Q: What does PET-OMAD-S (machine-learned potential) give for CsI2 in C2/m (-2% biaxial strain in the (100) plane)?
A: The volume is 50 Å³ per atom.

Task: estimate the r2SCAN result for Al4PAsSb2 in P-4m2.
Answer: volume 25 Å³ per atom

Q: What does r2SCAN give for FeCuN in P4/nmm?
A: The volume is 10 Å³ per atom.

Task: estimate the LDA result for fcc Cu (+1.5% biaxial strain in the (110) plane).
Answer: volume 11 Å³ per atom
When unstrained Cu (Fm-3m) is measured, the volume is 11.81 Å³/atom (diffraction).

Q: What does PBEsol give for TaTiSb in P4/nmm?
A: The volume is 18 Å³ per atom.

Q: What does PET-OMat-S+D3(BJ) (machine-learned potential) give for B3N2As in I-4m2 (at 5 GPa)?
A: The volume is 8 Å³ per atom.

Q: What does rMS-RPBEl give for YAlO3 in Pnma (-1.2% uniaxial strain along [100])?
A: The volume is 10 Å³ per atom.
When unstrained YAlO3 (P63/mmc) is measured, the volume is 12.34 Å³/atom (diffraction).

Q: What does HSE06 give for Zr4GaC2P in P-6m2?
A: The volume is 16 Å³ per atom.

Task: estimate the SevenNet-l3i5 (machine-learned potential) result for Fe3AlGe2 in Cmmm.
Answer: volume 15 Å³ per atom

Task: estimate the PBEsol result for C54 TiSi2.
Answer: volume 14 Å³ per atom
As measured, it has a volume of 14.14 Å³/atom (diffraction).

Task: estimate the r²SCAN+D3(BJ)-ATM result for Ag2HgGeSe2Te2 in Fmm2.
Answer: volume 29 Å³ per atom

Task: estimate the PBEsol result for NaSbF6 in R-3.
Answer: volume 16 Å³ per atom
Experiment gives NaSbF6 (Fm-3m) a volume of 17.13 Å³/atom (diffraction).

Task: estimate the rigid-ion Morse (force field) result for ZrGeO4 in I41/a (+1.5% biaxial strain in the (001) plane).
Answer: volume 11 Å³ per atom
Experimentally, unstrained ZrGeO4 (I41/a) has a volume of 10.41 Å³/atom (diffraction).

Task: estimate the SOGGA result for TiSiC2 in R3m.
Answer: volume 12 Å³ per atom

Q: What does HSE06 give for AlTe in Fm-3m?
A: The volume is 25 Å³ per atom.

Q: What does HISS give for BiInSb2Se6 in Imm2?
A: The volume is 26 Å³ per atom.

Q: What does LDA give for Nb2MoPt in Fm-3m?
A: The volume is 16 Å³ per atom.

Task: estimate the r²SCAN-L result for MoCr7 in I4/mmm.
Answer: volume 12 Å³ per atom

Task: estimate the HSE06 result for LaMoO4 in C2/c.
Answer: volume 14 Å³ per atom

Q: What does r2SCAN give for ordered Mg0.5Zn0.5Se in R-3m?
A: The volume is 20 Å³ per atom.

Task: estimate the HSE06 result for TiCuB in Cmcm (-1.5% biaxial strain in the (001) plane).
Answer: volume 11 Å³ per atom

Q: What does r2SCAN give for Ti2Sn in P63/mmc (at 8 GPa)?
A: The volume is 17 Å³ per atom.
As measured, Ti2Sn (P63/mmc) at ambient pressure has a volume of 17.81 Å³/atom (diffraction).

Q: What does BEEF-vdW give for L12 ZrPt3 in Pm-3m?
A: The volume is 17 Å³ per atom.
In the lab, ZrPt3 (Pm-3m) shows a volume of 15.88 Å³/atom (diffraction).

Task: estimate the r²SCAN+rVV10 result for ScSBr in C2/m.
Answer: volume 28 Å³ per atom